Compound & Symmetry & Case & lab value & Functional & Remark & Volume [Å³/atom] \\
\hline
Br4LiY & P2/m, No. 10 & - & - & r²SCAN+D3(BJ) & - & 29.1 \\
Ca2InGaN2 & P4mm & - & - & SCAN & - & 17.0 \\
MnO (manganese monoxide) & Cm, No. 8 & at 6 GPa & MnO (Fm-3m) at ambient pressure: volume = 10.96 Å³/atom (diffraction) & DFT (PBEsol) & - & 11.4 \\
NiP2Si & P-4m2, No. 115 & - & - & MACE-MPA-0 (machine-learned potential) & - & 16.9 \\
Ag2LiSe4Ta & I-4, No. 82 & - & - & DFT (PBEsol) & - & 25.2 \\
C6Nb2Si3W & P3m1, No. 156 & under uniaxial strain of +2% in the [1-100] direction & - & DFT (r2SCAN) & - & 12.1 \\
O & P42/mnm & at 4.5 GPa & - & HSE06+D3 & doubtful: two programs disagree under rVV10 & 13.3 \\
C2N2Se & Cmce, No. 64 & - & C2N2Se (Pbca): volume = 20.38 Å³/atom (diffraction) & r²SCAN+rVV10 & - & 20.2 \\